Calculated properties

Compound	Space group	System	observed	Method	Remark	Result
C16H24B2P2	P-1, #2	at 2 GPa	-	HISS	-	mean electron effective mass 2.24 electron masses
D019 SnTi3	-	-2% biaxial strain in the (0001) plane	-	DFT (PBEsol)	-	energy relative to the unstrained cell 12.00 meV/atom; mean in-plane stress, positive in tension -5.458 GPa
W-Rh compound WRh	Amm2, #38	-	-	DFT-LDA	-	density of states within about 0.4 eV of the Fermi level 0.855 states/eV per atom
Pt-Co-Al compound PtCo5Al6	Cmmm, #65	-	-	DFT (PBEsol)	-	volume 11.8 Å³ per atom
GeSi4C5	P3m1, #156	-	-	DFT (PBEsol)	-	elastic constant C33 523.0 GPa; elastic constant C44 150.8 GPa; Poisson's ratio (Hill average) 0.176; Vickers hardness (empirical estimate) 26.80 GPa; longitudinal speed of sound in a polycrystal 10.87 km/s; transverse speed of sound in a polycrystal 6.814 km/s
Mg-Pt-Al compound Mg2PtAl	P63/mmc, #194	-	-	PET-OMat-S (machine-learned potential)	without LO-TO splitting	highest zone-center phonon frequency 329 cm⁻¹
SiGeO4	Cmmm, #65	-	-	r2SCAN meta-GGA	-	mean electron effective mass 0.36 electron masses
NbPt3	Pm-3m	-	NbPt3 (P21/m): volume 15.35 Å³/atom (diffraction)	DFT (PBEsol)	-	volume 15.4 Å³ per atom